Calculated properties

Task: estimate the HSE result for Bi$_4$CuPd$_3$Sr$_2$ (P$\bar{4}$m2, tetragonal) (-2.4% uniaxial strain along [100]).
Answer: volume 25 Å³ per atom

Q: What does GGA-PBEsol give for triiron boride (Fe$_3$B) (I$\bar{4}$2m, tetragonal)?
A: The volume is 9 Å³ per atom.

Q: What does HSE06+D3(BJ) give for 2H-tantalum diselenide?
A: The volume is 21 Å³ per atom.
In the lab, it shows a volume of 21.58 Å³/atom (diffraction).

Q: What does PET-OMat-S (machine-learned potential) give for AlGa$_6$N$_2$P$_5$ (Cm, monoclinic)?
A: The volume is 18 Å³ per atom.